Within rev-vdW-DF2, rhombohedral VTiC in R3m, rhombohedral is found to have a formation energy of -0.56 eV/atom.
rhombohedral CaCN2 (calcium carbodiimide) in R-3m, rhombohedral was studied in PET-OMat-S (machine-learned potential), where its volume equals 14.9 Å³/atom. In the lab, it shows a volume of 14.54 Å³/atom (diffraction).